GGA-PBEsol predicts that rock-salt CaSe (Fm-3m) (at 1 GPa) has a K0 of 56 GPa. In experiments on CaSe (Fm-3m) at ambient pressure, the bulk modulus is 51 GPa (equation of state).